Y3RuNi2 (P4/mmm) (lattice fixed to that of Y3RuAu2) was studied in HSE06, where its theoretical band gap equals 0.00 eV. zinc-blende CdSe (F-43m) was studied in SOGGA, where its volume equals 27.9 Å³ per atom. When CdSe (P63mc) is measured, the volume is 28.05 Å³/atom (diffraction). Within r²SCAN, CsKLi2Se2 (P4mm) is found to have a theoretical smallest direct gap of 2.841 eV. SrAu3Ag2 (P6/mmm) was studied in vdW-DF-cx, where its density of states within about 0.2 eV of the Fermi level equals 0.394 states/eV per atom. Tl3Ga3SeS2Te3 (P1) (pressure: 1 GPa) was studied in PET-OMAD-S+D3(BJ) (machine-learned potential) (remark: without LO-TO splitting), where its highest zone-center phonon equals 320 cm⁻¹. hexagonal MnCoGe (P6_3/mmc) (-1.5% [11-20] uniaxial strain) was studied in r²SCAN, where its volume equals 12.7 Å³ per atom. CdI2-type SiS2 ([11-20]–[0001] shear strain: +1.2%) was studied in DD-r2SCANH, where its theoretical smallest direct gap equals 3.152 eV. RbAgGaF5 (Pmmm) was studied in r²SCAN, where its formation energy equals -2.51 eV per atom. Within r²SCAN, MgTi2Sn (P4/mmm) is found to have a theoretical band gap of 0.00 eV. B3PAsSb (P3m1) was studied in r²SCAN (remark: without LO-TO splitting), where its highest zone-center phonon equals 780 cm⁻¹. Within HSE06, CdY3N (Pmmm) is found to have a bulk modulus of 67 GPa. Within LDA, MgTl2Se4 (R-3m) is found to have a shear modulus (Hill average) of 13.27 GPa, a Young's modulus (Hill average) of 36.06 GPa, an elastic constant C11 of 59.14 GPa, an elastic constant C12 of 35.33 GPa, an elastic constant C13 of 27.60 GPa and an elastic constant C33 of 84.72 GPa. Within r²SCAN, LiLa2AuO2Te2 (P-4m2) is found to have a formation energy of -2.28 eV per atom. Ga7P2N3Sb2 (R3m) was studied in HISS, where its theoretical band gap equals 0.00 eV. ordered Sn0.5Ge2.5C (R3m) ((0001) biaxial strain, ε = -1.5%) was studied in PET-OMAD-S (machine-learned potential), where its lowest optical phonon at the zone centre (negative if imaginary) equals 43.54 cm⁻¹. Within TM, Hf4Si3GeS4 (I-42m) (lattice fixed to that of Nb4Si3GeS4) is found to have a theoretical band gap of 0.00 eV.